Computed values

When Nb8Pd in Fmmm is calculated with DFT-r2SCAN, the computed band-gap energy is 0.00 eV.
We ran r²SCAN+rVV10 on Sr2CaAl2As4 in C2/m and found that its computed band-gap energy is 0.53 eV.
We ran r²SCAN+rVV10 on CsEr3Se5 in Pnma (remark: 4f levels left out) and found that its computed band-gap energy is 1.83 eV.
When CsCeCl4 in Cmcm is calculated with DFT-HSE06, the computed band-gap energy is 4.76 eV.
We ran DFT-r2SCAN on Sc5MgSn3 in P63/mcm and found that its computed band-gap energy is 0.00 eV.
When Hf3In in I4/mmm is calculated with DFT-r2SCAN, the computed band-gap energy is 0.00 eV.
When UTe2Br2 in P-1 is calculated with DFT-HSE06, the computed band-gap energy is 1.46 eV.
We ran DFT-HSE06 on Pd2CrTe6 in C2/m and found that its computed band-gap energy is 0.00 eV.
We ran DFT-r2SCAN on LiAg2GaF6 in P21/c and found that its computed band-gap energy is 2.64 eV.
We ran DFT-r2SCAN on Fe7Al2 in P-3m1 and found that its computed band-gap energy is 0.00 eV.
When Ti2Pt9Al in P4/mmm is calculated with DFT-r2SCAN, the computed band-gap energy is 0.00 eV.
When Ba3NbF10 in Cmcm is calculated with DFT-HSE06, the computed band-gap energy is 3.52 eV.
We ran DFT-HSE06 on HgC2NH2I2 in P-1 and found that its computed band-gap energy is 3.33 eV.
When Ti12NiGa3 in Pmmm is calculated with DFT-r2SCAN, the computed band-gap energy is 0.00 eV.
We ran DFT-HSE06 on Mn2Si2O7 in Cmcm and found that its computed band-gap energy is 3.16 eV.
When LiRuTeO6 in P42nm is calculated with DFT-r2SCAN, the computed band-gap energy is 0.55 eV.
When Bi2HgF12 in P-1 is calculated with DFT-HSE06, the computed band-gap energy is 3.54 eV.
We ran DFT-r2SCAN on MnPt2Ga2 in Pmmn and found that its computed band-gap energy is 0.00 eV.
We ran DFT-r2SCAN on Ra2InNbO6 in Fm-3m and found that its computed band-gap energy is 4.00 eV.
Measurements on PdSe (B34, P42/m) find a band gap of 0.2 eV (polycrystal, thermal gap, n-type). We ran DFT-HSE06 on PdSe in R3m and found that its computed band-gap energy is 0.00 eV.
When Sr4GaON3 in Pbca is calculated with DFT-HSE06, the computed band-gap energy is 2.29 eV.
We ran DFT-HSE06 on Pd4InBi in C2/m and found that its computed band-gap energy is 0.00 eV.
Measurements on PbTaS2 (P63/mmc) find a band gap of 0 eV (a metal, no gap). When PbTaS2 in P63/mmc is calculated with DFT-HSE06, the computed band-gap energy is 0.00 eV.
We ran DFT-HSE06 on Li3CrNp2Se6 in C2/m and found that its computed band-gap energy is 0.84 eV.
When MnPd3Ga2 in P4/mmm is calculated with DFT-r2SCAN, the computed band-gap energy is 0.00 eV.
When SrCuZn2F8 in Cmmm is calculated with DFT-HSE06, the computed band-gap energy is 4.43 eV.
We ran DFT-HSE06 on TlYMgBr6 in P-31c and found that its computed band-gap energy is 4.48 eV.
We ran r²SCAN+U on Cu4O(SeO3)3 in P-1 and found that its computed band-gap energy is 1.74 eV.
We ran DFT-r2SCAN on Pt9Zn2Sb in P4/mmm and found that its computed band-gap energy is 0.00 eV.
We ran DFT-HSE06 on C26H27NO4 in P1 and found that its computed band-gap energy is 4.46 eV.
When TlAgNpSe3 in Cmcm is calculated with DFT-HSE06, the computed band-gap energy is 1.52 eV.
We ran DFT-HSE06 on Sr2Sb3 in P21/c and found that its computed band-gap energy is 0.46 eV.